- LiFeF₄ (Cmmm), uniaxial strain ε = -0.8% along [100]: r2SCAN+rVV10 volume per atom 11 A^3/atom
- MgZn2O3 (I4/mmm): MS-B86bl (remark: doubtful: the cell isn't fully relaxed) volume per atom 10 A^3/atom
- LiCa₂AgBr₆ (R3): DFT-PBEsol volume per atom 28 A^3/atom
- Ti₂Li (I4/mmm): r2SCAN+SOC volume per atom 18 A^3/atom
- ScGaAl (Pmma): DFT-r2SCAN volume per atom 18 A^3/atom
- Cs₂RbTlCl₄ (I4/mmm), uniaxial strain ε = +2% along [001]: SCAN+rVV10 volume per atom 38 A^3/atom
- SbInSe₂Te (Cm): HSE06+D3(BJ) volume per atom 27 A^3/atom
- TaAgPd (Ama2): DFT-r2SCAN volume per atom 16 A^3/atom
- CaGa₃ (Pm3̄m): DFT-PBEsol volume per atom 19 A^3/atom
- Al5NP4 (Imm2): GFN1-xTB (tight binding) volume per atom 20 A^3/atom
- Sr₂AlBiO₆ (I4/m): SCAN0 volume per atom 12 A^3/atom
- PtGeTe (Pmn2₁): DFT-HSE06 volume per atom 21 A^3/atom
- TiNb₆Ga (Amm2): r2SCAN+SOC volume per atom 18 A^3/atom
- Sr₂CdBr₆ (P3̄1m), at a pressure of 1.5 GPa: PET-OMat-S+D3(BJ) (machine-learned potential) volume per atom 32 A^3/atom
- MgTi₂O₄ (Fd3̄m), +3% (110) biaxial strain: PET-OMat-S (machine-learned potential) volume per atom 12 A^3/atom
- LiRuP₂O₆ (R3): DFT-PBEsol (remark: doubtful) volume per atom 17 A^3/atom
- ordered LaSc₂In₀.₅Ga₂.₅ (I4/mmm): r2SCAN+SOC volume per atom 22 A^3/atom
- ordered In₀.₈Ga₀.₂P₀.₈Sb₀.₂ (Imm2): DFT (LDA) volume per atom 25 A^3/atom
- HfWSe₂Te₂ (P3m1): r2SCAN+rVV10 volume per atom 25 A^3/atom
- Sr2In2O2Te3 (C2/m): DFT-r2SCAN volume per atom 26 A^3/atom
- ordered Mg₀.₂₅Cd₀.₂₅Zn₀.₅Se (P3m1): DFT-PBEsol volume per atom 25 A^3/atom
- silver thiophosphate (Pmn2₁), +0.5% (001) biaxial strain: CHGNet 0.3.0 (machine-learned potential) volume per atom 22 A^3/atom; vs lab value: unstrained Ag3PS4 (Pmn21): volume 21.32 Å³/atom (diffraction)
- YZrInAl (P4mm): r2SCAN+D3(BJ)-ATM volume per atom 23 A^3/atom
- ordered Cs₀.₅K₀.₅CdCl₂Br (I4/mmm): GAM volume per atom 32 A^3/atom
- Ca₄TeSI₂ (P2/m): optPBE-vdW volume per atom 31 A^3/atom
- CaTi2O4-type magnesium aluminate, uniaxial strain ε = +1.5% along [100]: DFT-PBEsol volume per atom 9 A^3/atom; vs lab value: unstrained MgAl2O4 (Fd-3m): volume 9.45 Å³/atom (diffraction)
- ordered Hg₀.₂Zn₀.₈Se₀.₈Te₀.₂ (Imm2): PBEsol+D3(BJ) volume per atom 24 A^3/atom
- NaSr₂AcSe₄ (P2/m): MS-B86bl volume per atom 31 A^3/atom
- Cd₂GeSe₄ (I4̄): WC volume per atom 26 A^3/atom
- Fe₂Rh₄SnPb (Cmmm): PET-OMat-S (machine-learned potential) volume per atom 16 A^3/atom
- L21 YCu₂In: DFT-r2SCAN volume per atom 18 A^3/atom; vs lab value: volume 17.98 Å³/atom (diffraction)
- VMoNbS6 (Cm), -1% biaxial strain in the (001) plane: DFT (LDA) volume per atom 16 A^3/atom